First-principles data

Task: estimate the HSE06 result for EuWO4 [I41/a].
Answer: electronic permittivity 3.70
Measurements on EuWO4 (I41/a) find an electronic permittivity of 3.24 (scheelite type).

Q: What does revPBE+D3 give for trigonal Mn₄Nb₂O₉ [#165] (remark: D3 may have made this false)?
A: The electronic permittivity is 7.35.

Q: What does PBE+D3 give for trigonal Nb₄O₁₅Sr₅ [#165]?
A: The electronic permittivity is 4.87.

Q: What does r²SCAN give for alpha-SnSe [Pnma] (on the r2SCAN+rVV10 structure)?
A: The electronic permittivity is 15.1.
When it is measured, the electronic permittivity is 18 (single crystal, along b, 295 K, far-infrared reflectance).

Task: estimate the BLYP result for cubic O₃Sc₂.
Answer: electronic permittivity 4.55
Experimentally, it has an electronic permittivity of 3.96 (square of refractive index).

Q: What does PBE+D3 give for tetragonal Ba₂NbO₆Tb [#87]?
A: The electronic permittivity is 4.84.

Task: estimate the revPBE+D3 result for tetragonal MoO₄Sr.
Answer: electronic permittivity 3.58

Q: What does PBE+D3 give for HgSb4S8 [C2/c]?
A: The electronic permittivity is 12.9.
Experiment gives it an electronic permittivity of 7 (livingstonite, 295 K).